Computed values

Formula & Symmetry & System & Method & Remark & Result & measured \\
\hline
Ca1 Cu4 In1 & F$\bar{4}$3m, #216 & P = 4 GPa & HSE & - & calculated E$_{g}$ 0.00 eV & - \\
Al5 Co1 Ni3 Pt1 & I4mm, #107 & -1.5% (001) biaxial strain & r²SCAN & - & length of lattice vector a 3.967 Å; c-axis lattice parameter 30.75 Å; ρ 7.753 g/cc; average nearest-neighbor distance 2.461 Å; distance from aluminum to the closest atom in its first coordination shell 2.442 Å; maximum distance from Al to its first-shell neighbors 2.971 Å & - \\
C$_{2}$H$_{4}$O$_{2}$SSe & Pc, #7 & P = 3 GPa & r²SCAN+D3(BJ) & - & length of lattice vector a 5.293 Å; b lattice parameter 5.170 Å; c-axis lattice parameter 8.343 Å; ρ 2.811 g/cc; average nearest-neighbor distance 1.280 Å; distance from oxygen to the closest atom in its first coordination shell 1.447 Å & C2H4O2SSe (Pc): a = 5.62, b = 5.429 Å (single crystal, 173 K, single-crystal X-ray diffraction, on the paper's own axes) \\
Ag6 Au2 Bi1 & Immm, #71 & - & HSE & - & atomic volume 19.0 Å³ per atom & - \\
Au1 Bi1 Sn1 & I4mm, #107 & - & rev-vdW-DF2 & - & DOS within ~0.2 eV of E$_{F}$ 0.386 states/eV per atom; Fermi velocity averaged over the Fermi surface 8.966 10⁵ m/s & - \\
Cu2 Li1 S3 Se1 Ta1 & C2, #5 & - & MACE-MPA-0 (machine-learned potential) & - & Hill shear modulus 13.34 GPa; E$_{Hill}$ 33.59 GPa; highest Gamma-point phonon wavenumber of the calculated cell 408.3 cm⁻¹; total-energy difference E − E(ordered Cm) -0.326 meV per atom; ν$_{VRH}$ 0.259; polycrystalline longitudinal sound velocity 3.135 km/s & - \\
RuPt4Zn & P4/mmm & - & rev-vdW-DF2 & doubtful: it includes the strain energy of another functional's geometry & formation energy -0.18 eV per atom & - \\
ordered Mg$_{0.125}$Cd$_{0.875}$S$_{0.5}$Se$_{0.5}$ & P3m1, #156 & - & GGA-PBEsol & - & atomic volume 26.2 Å³ per atom & - \\
Ag2 Cu2 In1 Sc2 Sn1 & P$\bar{4}$m2, #115 & - & r²SCAN & - & atomic volume 17.7 Å³ per atom & - \\
fluorite-type germanium(IV) oxide & - & - & GGA-PBEsol & - & formation energy -1.08 eV per atom & GeO2 (quartz form, P3121): formation enthalpy = -540.1 kJ/mol, or -1.8658 eV/atom (298 K) \\
Bi2 Co1 O9 Sr3 & P$\bar{3}$m1, #164 & - & r²SCAN & - & total magnetic moment per atom 0.09 μ_B/atom & - \\
C$_{5}$H$_{5}$BO$_{4}$ & P2$_{1}$/c, #14 & +2.4% (001) biaxial strain & DD-RSH-CAM & - & calculated E$_{g}$ 5.47 eV & - \\
PdS2 & Pnnm & +3.6% biaxial strain in the (100) plane, other dimensions held & r²SCAN & - & average nearest-neighbor distance 2.196 Å; distance from sulfur to the closest atom in its first coordination shell 2.034 Å; maximum distance from S to its first-shell neighbors 2.034 Å & - \\
LiVRuSi & F-43m & on the lattice of LiTaRuSi & PET-OMat-S (machine-learned potential) & - & polycrystalline longitudinal sound velocity 6.007 km/s; speed of sound (shear waves, polycrystal) 3.482 km/s; Debye temperature from elastic constants 479.9 K & - \\
Co2Au5Si & Pbam & - & HISS & - & calculated E$_{g}$ 0.00 eV & - \\
Ga3 Ir2 Ru1 Sc3 & P$\bar{6}$2m, #189 & in the Sc$_{3}$RuCo$_{2}$Ga$_{3}$ lattice & r²SCAN & doubtful & DOS within ~0.2 eV of E$_{F}$ 0.735 states/eV per atom & - \\
Al1 Mg3 Pd4 & Im$\bar{3}$m, #229 & - & mBEEF & - & DOS within ~0.4 eV of E$_{F}$ 0.348 states/eV per atom & - \\
Cd3 O1 Sn1 & Pm$\bar{3}$m, #221 & - & OFR2 & - & atomic volume 19.9 Å³ per atom & - \\
Be1 Cd4 S5 & I$\bar{4}$, #82 & +1.5% (001) biaxial strain & PET-MAD-S 1.6+D3(BJ) (machine-learned potential) & - & atomic volume 22.4 Å³ per atom & - \\
scandium(III) iodide (ScI$_{3}$) & P6$_{3}$/m, #176 & relaxed from P63 & DFT-LDA & - & atomic volume 37.0 Å³ per atom & - \\
ordered Ga$_{0.5}$Al$_{0.5}$As$_{0.75}$Sb$_{0.25}$ & P3m1, #156 & - & PET-OMat-S (machine-learned potential) & - & atomic volume 25.1 Å³ per atom & - \\
V4Ni3 & P6/mmm & - & GGA-PBEsol & - & elastic stiffness coefficient c$_{33}$ 422.8 GPa; elastic stiffness coefficient c$_{44}$ 109.5 GPa; ν$_{VRH}$ 0.252; polycrystalline longitudinal sound velocity 7.298 km/s; speed of sound (shear waves, polycrystal) 4.205 km/s; Debye temperature from elastic constants 611.5 K & - \\
Hf1 Ta2 W8 & C2/m, #12 & - & r²SCAN & - & length of lattice vector a 16.43 Å; b lattice parameter 3.194 Å; c-axis lattice parameter 7.210 Å; ρ 18.32 g/cc; average nearest-neighbor distance 2.744 Å; lattice parameter β (conventional cell) 105.4 deg & - \\
Al2 Fe1 Ir2 Mn1 Ti2 & P$\bar{4}$m2, #115 & - & PBEsol+SOC & - & DOS within ~0.2 eV of E$_{F}$ 0.578 states/eV per atom; maximum atom-resolved spin moment 0.931 Bohr magnetons; max. abs. orbital moment on a single atom 0.064 Bohr magnetons & - \\